First-principles data

r2SCAN+D3(BJ) predicts that triclinic C₄₀H₆₀N₂O₆ [P-1] (P = 4 GPa) (remark: doubtful: the cell isn't fully relaxed) has a volume per atom of 6.7 Å³/atom. Experiment gives C40H60N2O6 (P-1) at ambient pressure a volume of 8.25 Å³/atom (120 K, diffraction).
TPSS predicts that cubic ScPd₂ [Fd-3m] has a volume per atom of 17.2 Å³/atom.
MACE-MPA-0 (machine-learned potential) predicts that rhombohedral AgPt₇ [R-3m] has a volume per atom of 15.9 Å³/atom.
PET-OMat-S (machine-learned potential) gives tetragonal YRhP [I4₁md] a volume per atom of 18.8 Å³/atom.
GGA-PBEsol gives cubic WRh₇ [Fm-3m] a volume per atom of 13.7 Å³/atom.
PET-OMAD-S+D3(BJ) (machine-learned potential) predicts that trigonal CaZrSeO₆ [P312] has a volume per atom of 12.5 Å³/atom.
GGA-PBEsol gives tetragonal CdZrN₂ [I4₁/amd] (+1% strain applied along the [001] axis) a volume per atom of 12.7 Å³/atom.
PET-OMAD-S (machine-learned potential) gives Ti₅Al₂C₃ MAX phase (+2% strain applied along the [11-20] axis) a volume per atom of 13.0 Å³/atom.
MS2 predicts that tetragonal Ga₂Se₂Te [I4₁md] has a volume per atom of 29.0 Å³/atom. Measurements on it find a volume of 28.26 Å³/atom (diffraction).
r2SCAN+rVV10 gives tetragonal MnCoS₂ [P-4m2] a volume per atom of 16.0 Å³/atom.
HSE06 hybrid DFT gives hexagonal Na₃Ba₃As₂Bi [P-62m] a volume per atom of 32.2 Å³/atom.
HSE06 hybrid DFT predicts that monoclinic Ag₅Se₂Cl [C2/m] (+0.8% (001) biaxial strain) has a volume per atom of 22.8 Å³/atom.